Simulation summary

[BEEF-vdW] trigonal FrKLiAuTe₂ (space group P3m1): cell volume per atom = 36.7 A^3/atom
[PET-OMAD-S (machine-learned potential)] tetragonal Ca₅Mg₄Al (space group P4/mmm): cell volume per atom = 28.9 A^3/atom
[HSE] Fe2BiSbO8 (space group Immm): cell volume per atom = 11.5 A^3/atom
[BEEF-vdW] C8H10ClN3O (space group P-1), at 1 GPa: cell volume per atom = 10.3 A^3/atom [observed: C8H10ClN3O (P-1) at ambient pressure: volume 10.06 Å³/atom (150 K, diffraction)]
[EAM (force field)] Ta2Ni2Au (space group P4/mbm): cell volume per atom = 15.0 A^3/atom
[MS2] cubic Rb₃CoH₆ (space group Fm3̄m), -1.2% biaxial strain in the (111) plane: cell volume per atom = 15.3 A^3/atom
[r²SCAN] rhombohedral Sn₂Ge₃ (space group R3m): cell volume per atom = 27.6 A^3/atom
[PET-OMat-S (machine-learned potential)] cubic SnSiC₄As₈ (space group P4̄3m): cell volume per atom = 79.0 A^3/atom
[HSE] orthorhombic Al₂STe₂ (space group Imm2): cell volume per atom = 29.7 A^3/atom
[GGA-PBEsol] PdPt2NiGe2 (space group P3m1), +3% uniaxial strain along [1-100]: cell volume per atom = 14.8 A^3/atom
[HSE] orthorhombic Nb₂Pd₄InGa (space group Pmmm): cell volume per atom = 16.0 A^3/atom
[vdW-DF2] trigonal selenium, +1.5% uniaxial strain along [11-20]: cell volume per atom = 31.3 A^3/atom [observed: unstrained Se (P3221): volume 27.10 Å³/atom (diffraction)]
[MACE-MPA-0 (machine-learned potential)] orthorhombic NiIrPt (space group Imma), at 4.5 GPa: cell volume per atom = 13.9 A^3/atom
[r²SCAN] kesterite-type CZTSe: cell volume per atom = 23.1 A^3/atom [observed: Cu2ZnSnSe4 (I-42m): volume 22.93 Å³/atom (diffraction)]
[r²SCAN+rVV10] trigonal WMoSeTe₃ (space group P3m1): cell volume per atom = 24.4 A^3/atom
[r²SCAN+D3(BJ)] tetragonal Ti₂Cu₃ (space group P4/nmm): cell volume per atom = 13.2 A^3/atom [observed: volume 13.67 Å³/atom (diffraction)]
[GGA-PBEsol] tetragonal Ti₃NbRu₃Co (space group P4mm): cell volume per atom = 14.1 A^3/atom
[GGA-PBEsol] trigonal MgY₂S₃ (space group P3̄m1): cell volume per atom = 19.5 A^3/atom
[MACE-MPA-0 (machine-learned potential)] tetragonal ZrRuCoGe (space group P4/nmm): cell volume per atom = 14.6 A^3/atom
[rev-vdW-DF2] NaOsOBr4 (space group C2/m): cell volume per atom = 23.8 A^3/atom
[DFT-LDA] hexagonal NbRuGe (space group P6̄m2): cell volume per atom = 14.8 A^3/atom
[r²SCAN] ilmenite-type zinc metastannate, -0.5% uniaxial strain along [0001]: cell volume per atom = 11.4 A^3/atom
[r²SCAN] tetragonal SrMg₆Al₂ (space group P4/mmm), +0.75% biaxial strain in the (001) plane: cell volume per atom = 24.4 A^3/atom
[PET-OMAD-S (machine-learned potential)] chalcopyrite ZnSnP2 (space group I-42d): cell volume per atom = 22.3 A^3/atom